Crystal  Space group  System  Method  Volume [Å^3/atom]  expt.
Co5Pd3  Pm  -1% biaxial strain in the (100) plane  DFT-PBEsol  12  -
Hg6S2Se3Te  P3m1  -  Stillinger-Weber (force field)  28  -
Ge3Ga2S6  R3m  -  rev-vdW-DF2  20  -
silver orthovanadate  I-42m  at 4 GPa  PET-OMat-S (machine-learned potential)  15  Ag3VO4 (C2/c) at ambient pressure: volume = 14.58 Å³/atom (100 K, diffraction)
Pd4GeSi  P-6m2  -  DFT-PBE  15  -
CaCdF4  R-3m  -  SevenNet-0 (machine-learned potential)  14  -
PtAgCu2  P2/m  +2% biaxial strain in the (001) plane  SevenNet-0 (machine-learned potential)  15  -
ordered Nb0.5Ta0.5Si  Cmmm  -  DFT-PBE  16  -